DFT results

[r2SCAN] Sc2GeS (I41/amd): crystallographic density D_x = 4.15 g/cm³, energy relative to competing phases = 0 meV atom⁻¹, D(E_F) = 0.15 per eV per atom
[r2SCAN] Pt2SnSb (P-6m2): calculated band gap E_g = 0.00 eV
[r2SCAN+D4] silver bismuth sulfide (AgBiS2) (R-3m): average volume per atom = 21.9 Å³/atom; vs experiment: AgBiS2 (P-3m1): volume = 22.79 Å³/atom (diffraction)
[r2SCAN with spin-orbit coupling] LuBi2S4Cl (C2/m): spin splitting at the top of the valence band with the r2SCAN meta-GGA = 0.000 meV, α_R (VBM, r2SCAN) = 0.00 eV Å, conduction-band-edge spin splitting calculated with r²SCAN = 0.000 meV, r²SCAN conduction-band-edge Rashba constant = 0.00 eV Å, valence-band-edge valley splitting calculated with r²SCAN = 0.000 meV
[HSE06, on the structure from r2SCAN] MgIn2F4 (I4/mmm): ion-clamped dielectric constant from the HSE06 hybrid functional = 3.85
[optB86b-vdW] Ta2PdS6 (C2/m): crystallographic density D_x = 6.30 g/cm³, energy relative to competing phases = -23 meV atom⁻¹, D(E_F) = 0.14 per eV per atom
[r2SCAN] NaLi2Cl3 (Cmc21): max. k_t² = 32.5 %, largest e_33 over all crystal orientations = 0.68 C/m2
[r2SCAN+rVV10] AgPbBr3 (R3c): hydrostatic charge constant (d_h) = 17.1 pC/N, algebraically smallest principal piezoelectric strain constant under a polar-axis field = -21.7 pC/N, maximum shear piezoelectric coefficient = 49.8 pC/N, maximum thickness-shear electromechanical coupling coefficient k² = 4.5 %
[r2SCAN+rVV10] cesium dibromochloride (CsBr2Cl) (Pmn21): ΔH_f = -1.21 eV atom⁻¹
[r2SCAN] WO2Br (Imm2): magnetic moment per atom = 0.00 μ_B/atom
[r2SCANh] VOBrCl (C2): electronic band gap (r2SCANh hybrid meta-GGA) = 2.62 eV, r²SCANh direct–fundamental gap difference = 0.00 eV
[r2SCAN] KBaSb (F-43m): ΔH_f = -0.98 eV atom⁻¹
[PBEsol with the coupling to phonons] AuSnAs (P213): linear specific heat coefficient = 2.77 mJ/(mol K²)
[r2SCAN+D4] La2GeI2 (P-3m1): crystallographic density D_x = 5.24 g/cm³
[DD-RSH-CAM with spin-orbit coupling] TlIn3Br4 (Pmm2): calculated excess of the smallest direct bandgap over the fundamental bandgap at the DD-RSH-CAM level = 0.29 eV
[PBEsol] LiThSb (P4/nmm): resistivity of a square wire of width 8 nm at 300 K = 74.6 μΩ-cm
[r2SCAN] CaMg4Pd (Cmcm): ΔH_f = -0.30 eV atom⁻¹
[r2SCAN] indium(I) tetrafluoroborate (InBF4) (P213): ΔH_f = -2.71 eV atom⁻¹
[r2SCAN] KGe2N3 (Cmc21): average electron effective mass = 0.27 m_0
[r2SCAN+rVV10] Na3SbTe4 (I-43m): ΔH_f = -0.63 eV atom⁻¹
[PBEsol against the same structure] strontium metaborate (SrB2O4) (Pbcn), compare: structure: E − E_ref (PBEsol, ref: lower-energy structure in the trial report) = 43 meV atom⁻¹
[r2SCAN+D4] mercurous molybdate (Hg2MoO4) (I222): crystallographic density D_x = 7.36 g/cm³, energy relative to competing phases = 70 meV atom⁻¹
[PBEsol] PtAlGe (F-43m), wavelength: 633, thickness: 10: chroma √(a*² + b*²) = 1, fraction of incident solar radiation absorbed by a flat surface = 39 %, luminous transmittance T_lum at a film thickness of 10 nm = 36 %, width of the spectral range with hyperbolic behavior = 0.00 eV
[r2SCAN+U] monoclinic yttrium nickelate: magnetic moment per atom = 0.20 μ_B/atom